Simulation summary

Crystal  Symmetry  Case  Theory  Remark  Result  observed
PtSe3TeV  C2/m  -  HSE  -  largest spin moment on one atom 1.849 μB  -
TiTe3  P4/mmm  +1% biaxial strain in the (110) plane  PBEsol+DMFT  -  largest lasting moment of a d shell in the paramagnet 1.941 μB; largest instantaneous moment of a d shell 2.208 μB; mass enhancement of the quasiparticles 5.066  -
IrSbTe  Pmn21  on the lattice of IrAsTe  WC  doubtful: the gap is so narrow that the bands may be crossed or inverted  computed smallest direct gap 0.912 eV  -
Mg2Se4SnZn  C2/m  -  HSE  -  computed smallest direct gap 1.925 eV  -
Cu3Nb2  I4/mmm  -  r²SCAN  -  volume 14.3 Å³ per atom  -
rhombohedral LaNiO3  -  under biaxial strain of -1.5% in the (0001) plane  r2SCAN+SOC  -  density of states within about 0.2 eV of the Fermi level 0.278 states/eV per atom; energy relative to the unstrained cell 5.215 meV/atom; mean in-plane stress, positive in tension -5.058 GPa  -
O3TiZn  R-3  R-3-ordered, unlike-pair fraction 38%  LAK  -  computed band gap 2.98 eV  O3TiZn (phase not stated): band gap = 3.8 eV (approximate value, photocatalyst powder)
Mo2S8TaW  P3m1  -  HSE06+D3(BJ)  -  computed band gap 0.00 eV  -
zircon-type ScPO4  I41/amd  +2.4% uniaxial strain along [100]  GGA-PBEsol  -  volume 10.6 Å³ per atom  unstrained ScPO4 (I41/amd): volume = 10.43 Å³/atom (diffraction)
Cu2LuMg  P4/mmm  -  MACE-MPA-0 (machine-learned potential)  -  elastic Debye temperature 276.7 K  -
Cu4O6SnZr  Cm  -  MACE-MPA-0 (machine-learned potential)  -  bulk modulus 87 GPa  -
CdO10V4  Amm2  uniaxially strained by +0.75% along [001]  PBEsol+DMFT  -  computed band gap 0.86 eV  -
Ag8Pb  I4/mmm  cell parameters taken from Ag8Ga  OFR2  -  computed band gap 0.00 eV  -
Co8Nb3Ti  P3m1  -  PET-OMat-S (machine-learned potential)  -  volume 12.6 Å³ per atom  -
KYNiCl6  P312  -  r²SCAN  -  largest spin moment on one atom 1.604 μB  -
TiMnTe4  C2/m  +1.6% biaxial strain in the (100) plane  rev-vdW-DF2  -  magnetic moment 0.51 μB per atom  -
In2Ti5  C2/m  uniaxially strained by -3% along [001]  r²SCAN  -  lattice constant a 9.829 Å; lattice constant b 3.988 Å; lattice constant c 6.480 Å; density 6.160 g/cm³; mean distance to the nearest neighbour 2.832 Å; shortest distance from Ti to its first shell of neighbours 2.811 Å  -
Co3MoTi4  P4/mmm  -  EAM (force field)  -  volume 14.9 Å³ per atom  -
CdMg3SeTe4Zn  Cm  -  GGA-PBEsol  -  computed smallest direct gap 1.249 eV  -
GeHfO3  P4mm  -  r²SCAN  doubtful: two programs disagree under PBEsol  volume 13.6 Å³ per atom  -
beta-O7V2Zn2  -  +1.8% shear deformation between [010] and [100]  HSE  -  mean distance to the nearest neighbour 1.747 Å; shortest distance from O to its first shell of neighbours 1.657 Å; longest distance from O to its first shell of neighbours 1.741 Å  -
Ca2GeSe8SnSr4  C2/m  -  r²SCAN  -  formation energy -1.79 eV per atom  -
Cl6Li2RbY  R-3  cell parameters taken from RbLi2BiCl6  SevenNet-l3i5 (machine-learned potential)  -  bulk modulus 12 GPa  -
Sc2AuAl  P4/mmm  -  r²SCAN  -  elastic constant C33 95.02 GPa; elastic constant C44 66.17 GPa  -
trirutile-type Bi2MgO6  -  -  r²SCAN  -  volume 12.8 Å³ per atom  -
YAlO3  Pnma  +1% biaxial strain in the (001) plane  r²SCAN  -  hole mass (harmonic mean over directions) 1.192 m_e; energy relative to the unstrained cell 2.168 meV/atom; mean in-plane stress, positive in tension 3.662 GPa  -
Fe4IrAl5  P4/mmm  -  PET-OMat-S (machine-learned potential)  -  shear modulus (Hill average) 94.64 GPa; Young's modulus (Hill average) 241.1 GPa; elastic constant C11 262.2 GPa; elastic constant C12 127.8 GPa; elastic constant C13 142.4 GPa; elastic constant C33 247.9 GPa  -
Co8Cu  I4/mmm  -  PET-OMat-S (machine-learned potential)  -  formation energy 0.05 eV per atom  -
Ni2Si  Pnma  +2% uniaxial strain along [010]  r2SCAN+rVV10  -  computed band gap 0.00 eV  unstrained Ni2Si (Pnma): band gap = 0 eV (metallic, no gap)
Cd5S2Te4Zn  P3m1  -  PET-MAD-S 1.6 (machine-learned potential)  -  elastic constant C44 11.59 GPa; Poisson's ratio (Hill average) 0.350; longitudinal speed of sound in a polycrystal 3.427 km/s; transverse speed of sound in a polycrystal 1.646 km/s; elastic Debye temperature 176.2 K  -
CoCr  P-6m2  -  LDA  -  density of states within about 0.2 eV of the Fermi level 1.181 states/eV per atom; mean Fermi velocity 3.162 10⁵ m/s; energy relative to the P4/mmm structure 72.86 meV/atom  -
MgNiAgIn  P-42m  -  MACE-MPA-0 (machine-learned potential)  -  bulk modulus 84 GPa  -